DFT results

Calculations on a neutral ruthenium-on-lanthanum antisite (17-fold site) in Zn₉Ru₂La₃ in C2/m (28-atom supercell, elemental reference states) with r2SCAN+rVV10 yield a formation energy of 2.86 eV.
With TPSS, we obtain for the (100) surface of B₂NP in P4̄m2 (t_film = 7.2 Å) an EA of 4.71 eV.
With PBEsol+DMFT, we obtain for a neutral oxygen monovacancy (site 3 of 3) in Fe₂K₆O₅ in Cm (26-atom supercell) a largest paramagnetic-state d-shell local moment at long times of 3.859 Bohr magnetons and a largest instantaneous d-shell moment m_inst of 3.920 Bohr magnetons.
With HSE06, we obtain for a substitutional chlorine impurity at the oxygen site (site 3 of 3) in Ag₉Ge₂O₈I in C2/m (1-in-16 replacement) a density of states within about 0.4 eV of the Fermi energy of 0.047 states/eV per atom.
Calculations on a neutral germanium monovacancy (site 1 of 3) in PdRh₃Sr₂Ge₄ in P4̄m2 (30-atom supercell, elemental reference states) with PBEsol yield a formation energy of 1.81 eV.
With HSE06, we obtain for SnCuAg₂Se₄ in I4̄2m a calculated band-gap energy of 0.00 eV.
With r2SCAN, we obtain for a substitutional antimony impurity at the zinc site in ZnHgMg₂S₄ in I4̄2m (1-in-5 replacement) a cell parameter a of 5.794 Å, a unit cell dimension c of 11.07 Å, a doped-site bond distance d_avg, averaged over the 4 nearest neighbours of 2.672 Å and a change in cell volume per atom of 2.918 %.
Calculations on the (112̄0) surface of lead hafnate in R3̄ (t_film = 8.5 Å) with PBEsol yield a VBM depth below vacuum of 6.00 eV.
With WC, we obtain for the (0001) surface of ordered W₀.₆Mo₀.₄ in R3̄m (t_film = 9.1 Å) a work function of 3.71 eV.
Calculations on the (110) surface of RhPdAgIn in F-43m (6.7 Å film) with r2SCAN-L yield a work function of 4.61 eV.
Calculations on the (110) surface of Na₃BrI₂ in I4/mmm (t_film = 15.7 Å) with r2SCAN yield an EA of 1.71 eV.
Calculations on C substituting for O (site 5 of 5) in Y2GeO5 in C2/c (1 in 20) with r2SCAN+rVV10 yield a net spin magnetization integrated over the cell of 2 Bohr magnetons and a largest local magnetic moment (spin contribution) of 1.043 Bohr magnetons.
With r2SCAN, we obtain for the (100) surface of ordered In₀.₄Al₀.₆N in C2 (t_film = 10.9 Å) an EA of 3.38 eV.
With r2SCAN, we obtain for Pt₃Mg in Pm3̄m a mean atomic volume of 15.2 Å³ per atom. As measured, Pt3Mg (P4/mmm) has a volume of 14.00 Å³/atom (diffraction).
With r2SCAN, we obtain for CoFe₂ in P3̄m1 a density of states within about 0.2 eV of the Fermi energy of 0.345 states/eV per atom, a spin polarization near E_F of -24.83 % and a largest local magnetic moment (spin contribution) of 2.946 Bohr magnetons.
With r2SCAN, we obtain for a substitutional tin impurity at the cobalt site (site 2 of 2) in C14 Co₂Ta (1-in-24 replacement) a cell parameter a of 4.809 Å, a unit cell dimension c of 7.872 Å, a doped-site bond distance d_avg, averaged over the 6 nearest neighbours of 2.517 Å and a change in cell volume per atom of 2.626 %.
Calculations on the (11-20) surface of GaB3N3P in P3m1 (7.2 Å film) with HSE12s yield a VBM depth below vacuum of 4.90 eV.
With HSE12, we obtain for the (100) surface of AgPd₈Fe₂ in C2/m (t_film = 6.6 Å) a work function of 4.28 eV.
Calculations on a slab cut parallel to the (100) plane of Ni₃IrB₂ (~11 Å thick ({111} of the parent cubic lattice), outermost Ir replaced by Co) with EV93 yield a calculated band-gap energy of 0.00 eV.
Calculations on a substitutional aluminum impurity at the tin site (next to 6 Se) in Sn₂Ge₂S₃Se₅ in P3m1 (1-in-6 replacement) with rVV10 (remark: doubtful: it relaxed to a cell whose proportions differ from the given one's by over 8%) yield a ΔE_sub of -0.79 eV.
With r2SCAN, we obtain for a neutral oxygen monovacancy (4-fold site) in HfCr₂CaO₆ in R3 (40-atom supercell, elemental reference states) a formation energy of 5.35 eV.
With r2SCAN, we obtain for Zn₂CdMgTe₄ in R3m a calculated smallest direct gap of 1.421 eV.
With HSE06, we obtain for a neutral titanium monovacancy in InIr₂Ti in P4/mmm (32-atom supercell) a density of states within about 0.4 eV of the Fermi energy of 0.278 states/eV per atom.
Calculations on a (101) film of CaCu4Zn2 (about 8 Å thick (on the ordered crystal's own axes)) with LDA yield a work function of 4.67 eV.
With r2SCAN, we obtain for Y3Fe4Ga4 in I-43m a net magnetic moment μ of 0.73 Bohr magnetons per atom.
With r2SCAN+SOC, we obtain for Ag substituting for Pd in YPdAl5 in P4/mmm (1 in 4) a ΔE_sub of 2.45 eV.
Calculations on a neutral Zn vacancy (4-fold site) in MgLa2Zn3Al4 in P-4m2 (30-atom cell, from the pure elements) with r2SCAN+D3(BJ) (remark: doubtful: it includes the strain energy of another functional's geometry) yield a formation energy of 2.42 eV.
With PET-OMat-S (machine-learned potential), we obtain for Bi₄Pt₂RbCs₃ in Amm2 a θ_D^el of 90.58 K.
Calculations on a substitutional sulfur impurity at the oxygen site (next to 1 Zn) in ZnCoSr₂O₂Se₂ in Cm (1-in-8 replacement) with PBEsol yield a ΔE_sub of 2.42 eV.
Calculations on Al substituting for Ta in rock-salt TaC in Fm-3m (1 in 16) with vdW-DF-cx (remark: doubtful: it includes the strain energy of another functional's geometry) yield a ΔE_sub of 1.81 eV.
Calculations on MnFe4Co in P3m1 with MEAM (force field) (remark: without LO-TO splitting) yield a highest optical phonon frequency at Γ of 291 cm⁻¹.
With PET-MAD-S 1.6 (machine-learned potential), we obtain for the (110) surface of BiAgSr in F4̄3m (t_film = 10.0 Å) an E_surf of 0.59 J/m².